Computed values

1. Na2Cr2Al2O7 (Cc): r²SCAN maximum local spin moment 2.900 μ_B
2. smithsonite (ZnCO3) (R-3c), -0.8% (0001) biaxial strain: PBE0@PBE calculated lowest direct bandgap 7.752 eV
3. CsKNO8Br (I-4m2): LAK (remark: doubtful: the average over energy may be far from the value at the Fermi level itself, and can even change the other way) electronic density of states near the Fermi level (within about 0.4 eV) 0.634 states/eV per atom
4. Zr3GeSi2N8 (Pm): PBEsol average electron effective mass 0.45 m_e
5. CdSnBr6 (R3): LDA calculated lowest direct bandgap 1.717 eV
6. TiMo2N3 (P-3m1), +2.25% shear strain between [0001] and [11-20]: PBE electronic density of states near the Fermi level (within about 0.4 eV) 0.403 states/eV per atom, strain energy 4.023 meV atom⁻¹, τ_shear 5.692 GPa
7. AlP (F-43m), fixed AlAs cell: PBEsol mean nearest-neighbour (NN) spacing 2.457 angstrom, mean P-site bond distance (CN = 4) 2.457 angstrom
8. ordered Si0.5Sn0.5 (Imm2): GFN1-xTB (tight binding) G_VRH 17.98 GPa, Hill Young's modulus EH 49.06 GPa, Poisson's ratio (Voigt–Reuss–Hill average) 0.364, Vickers hardness HV from an empirical formula 2.714 GPa, longitudinal sound velocity vl (polycrystalline) 4.452 km s⁻¹, transverse acoustic velocity vT in polycrystalline form 2.056 km s⁻¹
9. trigonal Se, +0.5% (0001) biaxial strain: MACE-MPA-0+D3(BJ) (machine-learned potential) (remark: doubtful: it relaxed to a cell whose proportions differ from the given one's by over 8%) strain energy 0.111 meV atom⁻¹, mean in-plane stress σ∥ (positive = tensile) 0.119 GPa
10. ZnSnPAs (R3m): PBE V/N 25 A^3/atom
11. WZ GaAs: r²SCAN V/N 23 A^3/atom [experiment: GaAs (F-43m): volume = 22.59 Å³/atom (diffraction)]
12. Pb3ZrTi2O9 (Pmm2): LDA (remark: doubtful) harmonic average of the effective mass of holes over crystal directions 0.482 m_e
13. Mo2TaNbO8 (Cmm2): LDA longest O bond length in the first coordination shell 2.074 angstrom
14. ordered Ge0.5Si2.5N4 (I-4), -1.5% [110] uniaxial strain: LDA (remark: doubtful) average electron effective mass 0.62 m_e
15. AlNbO4 (Pbcn), +2.4% (001) biaxial strain: PBEsol harmonic average of the effective mass of holes over crystal directions 1.449 m_e, strain energy 13.86 meV atom⁻¹, mean in-plane stress σ∥ (positive = tensile) 8.938 GPa
16. Cd3PSb (Cmme): PET-OMAD-S (machine-learned potential) (remark: without LO-TO splitting) highest-frequency Γ mode without LO–TO splitting 280 cm-1
17. In3ScO6 (R-3), R-3 site ordering, fraction of unlike pairs = 50%: MACE-MPA-0 (machine-learned potential) transverse acoustic velocity vT in polycrystalline form 3.230 km s⁻¹, ΘD (elastic) 458.5 K
18. CrFeCN (P3m1), (0001)-plane biaxial strain: -2.4%, cell clamped out of plane: PBEsol net spin moment 0.5 Bohr magnetons per atom
19. zinc-blende SiGe (F-43m), +1% uniaxial strain along [111]: PET-OMAD-S (machine-learned potential) softest optical mode frequency at q = 0 (negative if unstable) 397.2 cm-1
20. Sn4P3 (R-3m), +1.5% [11-20] uniaxial strain: PBE V/N 24 A^3/atom
21. ZrPtS4 (P2/m), +3% [001] uniaxial strain: PBE+D3(BJ) V/N 20 A^3/atom
22. Sr3ZrTiRuO9 (P3m1), uniaxially strained by -2.4% along [0001], zero transverse strain: HSE06 (remark: doubtful: the run may have ended in a false, metastable or unconverged electronic or spin state) maximum local spin moment 1.148 μ_B
23. Al4P3N (Amm2): PBE V/N 18 A^3/atom
24. AgInSn (Cm): PBE V/N 24 A^3/atom